DFT-PBEsol predicts that SnGe3STeSe2 [Pm] (ordering with Pm symmetry, 62% of pairs unlike) has a cell parameter a of 4.095 angstrom, a lattice constant b of 7.990 angstrom, a unit-cell parameter c of 5.742 angstrom, a density of 5.783 g cm⁻³ and a mean nearest-neighbour (NN) spacing of 2.660 angstrom. DFT (r2SCAN) predicts that CoCuAl [F-43m] has a cell parameter a of 5.479 angstrom, a density of 6.037 g cm⁻³ and a mean nearest-neighbour (NN) spacing of 2.372 angstrom. DFT-PBEsol gives Tl4MnSnF12 [R-3m] a cell parameter a of 6.030 angstrom, a unit-cell parameter c of 29.51 angstrom, a density of 6.534 g cm⁻³, a mean nearest-neighbour (NN) spacing of 2.141 angstrom, a d_min(F–first shell) of 1.822 angstrom and a longest F bond length in the first coordination shell of 1.980 angstrom. DFT-PBEsol predicts that CoNi2 [C2/m] has a cell parameter a of 7.715 angstrom, a lattice constant b of 3.459 angstrom, a unit-cell parameter c of 4.895 angstrom, a density of 9.420 g cm⁻³, a mean nearest-neighbour (NN) spacing of 2.426 angstrom and an interaxial angle β in the conventional cell of 107.9 degrees. DFT (r2SCAN) predicts that D022 NbAl3 has a cell parameter a of 3.830 angstrom, a unit-cell parameter c of 8.570 angstrom, a density of 4.592 g cm⁻³ and a mean nearest-neighbour (NN) spacing of 2.709 angstrom. In experiments on it, a = 3.841, c = 8.609 Å (D0_22). In experiments on NbAl3 (DO22, I4/mmm), the density is 4.5 g/cm³ (approximate). DFT (r2SCAN) predicts that Zr2GaB [R-3m] has a cell parameter a of 3.471 angstrom, a unit-cell parameter c of 20.37 angstrom, a density of 6.164 g cm⁻³ and a mean nearest-neighbour (NN) spacing of 2.524 angstrom. DFT (r2SCAN) gives Ti2Pt3Ni3 [Pmmm] (-1% [010] uniaxial strain) a cell parameter a of 3.730 angstrom, a lattice constant b of 3.758 angstrom, a unit-cell parameter c of 7.587 angstrom, a density of 13.38 g cm⁻³, a mean nearest-neighbour (NN) spacing of 2.622 angstrom and a d_min(Pt–first shell) of 2.608 angstrom. DFT-PBEsol gives Fe2Co [P-3m1] ((0001) in-plane biaxial strain of +1.2%) a cell parameter a of 4.002 angstrom, a unit-cell parameter c of 2.418 angstrom, a density of 8.448 g cm⁻³, a mean nearest-neighbour (NN) spacing of 2.418 angstrom, a d_min(Co–first shell) of 2.418 angstrom and a longest Co bond length in the first coordination shell of 2.443 angstrom. DFT (r2SCAN) gives HfSc2PdCu2Zn3 [Amm2] ((001) in-plane biaxial strain of -1.5%) a cell parameter a of 3.350 angstrom, a lattice constant b of 12.05 angstrom, a unit-cell parameter c of 7.185 angstrom, a density of 7.996 g cm⁻³, a mean nearest-neighbour (NN) spacing of 2.617 angstrom and a d_min(Sc–first shell) of 2.732 angstrom. DFT-PBEsol predicts that Pu2Co [P-62m] ((0001) in-plane biaxial strain of +1.2%) has a cell parameter a of 7.014 angstrom, a unit-cell parameter c of 4.083 angstrom, a density of 15.66 g cm⁻³, a mean nearest-neighbour (NN) spacing of 2.708 angstrom, a d_min(Pu–first shell) of 2.608 angstrom and a longest Pu bond length in the first coordination shell of 3.684 angstrom. When unstrained Pu2Co (Fe2P type, P-62m) is measured, a = 7.763, c = 3.648 Å (Co-rich limit) and the density is 14 g/cm³ (X-ray). DFT-PBEsol gives KTaO3 [Pm-3m] a cell parameter a of 3.990 angstrom, a density of 7.006 g cm⁻³ and a mean nearest-neighbour (NN) spacing of 2.160 angstrom. In experiments on it, a = 3.989 Å (single crystal) and the density is 7.022 g/cm³ (cubic perovskite, calculated from crystal structure). DFT (r2SCAN) gives KAg3CdC6N6 [P312] ((0001) in-plane biaxial strain of +1%) a cell parameter a of 6.831 angstrom, a unit-cell parameter c of 8.434 angstrom, a density of 3.075 g cm⁻³, a mean nearest-neighbour (NN) spacing of 1.488 angstrom, a d_min(N–first shell) of 1.165 angstrom and a longest N bond length in the first coordination shell of 1.165 angstrom. HSE06+D3 gives C8H20Cu2I2N4S4 [P-1] (-0.75% biaxial strain in the (010) plane) a cell parameter a of 7.372 angstrom, a lattice constant b of 8.117 angstrom, a unit-cell parameter c of 9.305 angstrom, a density of 2.291 g cm⁻³, a mean nearest-neighbour (NN) spacing of 1.284 angstrom and a d_min(N–first shell) of 1.008 angstrom. As measured, C8H20Cu2I2N4S4 (P-1) has a = 7.429, b = 8.076, c = 9.614 Å (single crystal, 296 K, single-crystal X-ray diffraction, on the paper's own axes). DFT (r2SCAN) gives Sc5Pb4 [C2/m] a cell parameter a of 11.36 angstrom, a lattice constant b of 4.359 angstrom, a unit-cell parameter c of 9.972 angstrom, a density of 7.997 g cm⁻³, a mean nearest-neighbour (NN) spacing of 3.004 angstrom and an interaxial angle β in the conventional cell of 117.6 degrees. DFT (r2SCAN) predicts that In3AlNAs3 [P3m1] (+1.2% biaxial strain in the (0001) plane) has a cell parameter a of 4.091 angstrom, a unit-cell parameter c of 13.24 angstrom, a density of 5.280 g cm⁻³, a mean nearest-neighbour (NN) spacing of 2.413 angstrom, a longest In bond length in the first coordination shell of 2.658 angstrom and an ε⊥ (normal to the (0001) plane) of -0.667 %. DFT (r2SCAN) gives layered perovskite La2Ti2O7 [P21] a cell parameter a of 7.783 angstrom, a lattice constant b of 5.562 angstrom, a unit-cell parameter c of 13.08 angstrom, a density of 5.759 g cm⁻³, a mean nearest-neighbour (NN) spacing of 1.977 angstrom and an interaxial angle β in the conventional cell of 98.58 degrees. When it is measured, a = 7.81, b = 5.55, c = 13.02 Å (X-ray diffraction, on the paper's own axes) and the density is 5.6 g/cm³. DFT (r2SCAN) predicts that AuAlTi2O6 [P4/mmm] (6 GPa) has a cell parameter a of 3.770 angstrom, a unit-cell parameter c of 7.507 angstrom, a density of 6.468 g cm⁻³, a mean nearest-neighbour (NN) spacing of 2.007 angstrom, a d_min(Al–first shell) of 2.370 angstrom and a longest Al bond length in the first coordination shell of 2.666 angstrom. DFT-PBEsol predicts that Fe4N3 [I4/mmm] (FM state) has a cell parameter a of 3.927 angstrom, a unit-cell parameter c of 7.731 angstrom, a density of 7.393 g cm⁻³ and a mean nearest-neighbour (NN) spacing of 1.946 angstrom. DFT (r2SCAN) gives Ba2MgHgAs4 [I-4m2] a cell parameter a of 4.248 angstrom, a unit-cell parameter c of 23.94 angstrom, a density of 6.144 g cm⁻³ and a mean nearest-neighbour (NN) spacing of 2.956 angstrom. DFT (r2SCAN) gives Ga2AlB2P5 [R3m] (ordering with R3m symmetry, 14% of pairs unlike) a cell parameter a of 3.604 angstrom, a unit-cell parameter c of 44.76 angstrom, a density of 3.393 g cm⁻³ and a mean nearest-neighbour (NN) spacing of 2.137 angstrom. DFT (r2SCAN) predicts that ZrCo6Ge4Si2 [P-6m2] has a cell parameter a of 4.975 angstrom, a unit-cell parameter c of 7.592 angstrom, a density of 8.076 g cm⁻³, a mean nearest-neighbour (NN) spacing of 2.401 angstrom, a d_min(Zr–first shell) of 2.591 angstrom and a longest Zr bond length in the first coordination shell of 3.129 angstrom. r2SCAN+D3(BJ) predicts that Al6Te7Se [Pm] (1 GPa) has a cell parameter a of 6.936 angstrom, a lattice constant b of 3.938 angstrom, a unit-cell parameter c of 13.32 angstrom, a density of 5.259 g cm⁻³, a mean nearest-neighbour (NN) spacing of 2.663 angstrom and a d_min(Al–first shell) of 2.539 angstrom. r2SCAN+D3(BJ) predicts that C14H12N2O4 [P-1] (3 GPa) has a cell parameter a of 3.565 angstrom, a lattice constant b of 8.384 angstrom, a unit-cell parameter c of 9.257 angstrom, a density of 1.814 g cm⁻³, a mean nearest-neighbour (NN) spacing of 1.134 angstrom and a d_min(H–first shell) of 1.077 angstrom. Experiment gives C14H12N2O4 (P-1) a = 3.804, b = 8.874, c = 9.876 Å (single crystal, 150 K, single-crystal diffraction, on the paper's own axes). DFT-PBEsol predicts that Cu2GeSe3 [Fdd2] has a cell parameter a of 7.843 angstrom, a lattice constant b of 23.54 angstrom, a unit-cell parameter c of 11.07 angstrom, a density of 5.678 g cm⁻³, a mean nearest-neighbour (NN) spacing of 2.379 angstrom and a d_min(Se–first shell) of 2.367 angstrom. Experimentally, Cu2GeSe3 (ZnS type) has a density of 5.65 g/cm³ (X-ray).